Within r2SCANh, BeSr2H6 in Fm-3m is found to have a magnetic moment per atom of 0.00 μB per atom.

Within DFT-r2SCAN, SiO2 in I4132 is found to have an E_f of -2.83 eV/atom. In the lab, SiO2 (phase not stated) shows a formation enthalpy of -911 kJ/mol, or -3.15 eV/atom (298 K, crystalline).

Ta2CCl2 in R-3m was studied in r2SCAN+rVV10, where its E_f equals -1.06 eV/atom.

TaRhO4 in I4_1md was studied in DFT-r2SCAN, where its B_0 equals 249 GPa.

Bi2Mg2Ba in P-3m1 was studied in DFT-r2SCAN, where its average volume per atom equals 34.3 Å3/atom. Experiment gives it a volume of 33.63 Å³/atom (diffraction).

Sc3SbS6 in R3 was studied in r2SCAN+rVV10, where its crystal density equals 3.40 g/cc, its energy above the convex hull of competing phases equals 61 meV per atom and its E_coh per atom equals 5.07 eV/atom.

Within DFT-r2SCAN, Lu5Ni2In4 in Pbam is found to have an E_f of -0.57 eV/atom.

Within the RPA on formation and cohesion (on PBEsol's orbitals), LaB2N3 in P6_3/mcm is found to have a RPA energy of formation ΔE_f of -1.28 eV/atom.

Si2P2Se in Imm2 was studied in r2SCANh, where its theoretical direct band gap equals 1.66 eV and its crystal density equals 3.09 g/cc.

Within r2SCAN+U, Mn2FeSbO6 in R3 is found to have a crystal density of 5.58 g/cc and an energy above the convex hull of competing phases of -28 meV per atom. Experiment gives Mn2FeSbO6 (ilmenite type, R-3) a density of 5.63 g/cm³.

Within r2SCAN+D4, Ti2U in R3m is found to have a crystal density of 10.06 g/cc, an energy above the convex hull of competing phases of 166 meV per atom and a DOS at the Fermi level of 1.07 per eV per atom.

Ni9Nb2Ti in I4/mmm was studied in DFT-r2SCAN, where its E_f equals -0.32 eV/atom.

Within PBE0, NaLi2AlF6 in Pna21 is found to have an average volume per atom of 10.7 Å3/atom.

Within r2SCAN+rVV10, CoIrS3 in Pna21 is found to have an E_f of -0.51 eV/atom.

NaAsTe2 in C2/c was studied in DFT-r2SCAN, where its average volume per atom equals 31.6 Å3/atom.

BaSrAuN in Cmcm was studied in r2SCAN+rVV10, where its crystal density equals 7.26 g/cc, its energy above the convex hull of competing phases equals -15 meV per atom and its E_coh per atom equals 3.96 eV/atom.

Within DFT-r2SCAN, Pd2CoK2S4 in Fmmm is found to have an average volume per atom of 22.9 Å3/atom.

C7H2NBr3 in P2_1/m was studied in r2SCAN+rVV10, where its average volume per atom equals 16.0 Å3/atom. In the lab, it shows a volume of 16.62 Å³/atom (173 K, diffraction).

Within r2SCAN+rVV10, Ca2H3Br in P-3m1 is found to have an E_f of -1.11 eV/atom.

Within linear response in PBEsol, Au2BaGe2 in I4/mmm is found to have an electron-phonon coupling constant of 0.79.

Within DFT-r2SCAN, Ce2O2(CN2) in P-3m1 is found to have a maximum on-site magnetic moment of 0.91 Bohr magnetons, a saturation magnetisation μ_0M_s of 0.00 T and an energy gain of the FM state over the most stable alternative spin configuration of -3 meV per magnetic atom.

RbCeCu2F8 in I422 was studied in r2SCAN+U, where its crystal density equals 4.58 g/cc and its energy above the convex hull of competing phases equals 37 meV per atom.

WOs2Si in Pnma was studied in DFT-PBE, where its average volume per atom equals 14.6 Å3/atom.

VMn in Cmmm was studied in DFT-r2SCAN, where its average volume per atom equals 13.5 Å3/atom. Experimentally, VMn (Pm-3m) has a volume of 12.19 Å³/atom (diffraction).

FeLiNaO3 in Fdd2 was studied in r2SCAN+U, where its magnetic moment per atom equals 0.00 μB per atom.

Within DFT-PBE, Sn4Ir5Os4Hf7 in R3m is found to have an E_f of -0.61 eV/atom.

Hg5O3Br in P-1 was studied in r2SCAN+rVV10, where its E_f equals -0.37 eV/atom.

Within HSEsol, Ag2HgBr4 in I-4 is found to have a theoretical band gap of 2.32 eV.

Hf2LuKO6 in C2/m was studied in r2SCAN+rVV10, where its magnetic moment per atom equals 0.00 μB per atom.

Within DFT-r2SCAN, Pt2RhMn2 in I4/mmm is found to have an E_f of -0.50 eV/atom.

AlNaS2 in R-3m was studied in DFT-r2SCAN, where its crystal density equals 2.65 g/cc, its energy above the convex hull of competing phases equals 41 meV per atom and its E_coh per atom equals 4.02 eV/atom.

Be2NiTa2 in P4/mbm was studied in DFT (LDA), where its magnetic moment per atom equals 0.00 μB per atom.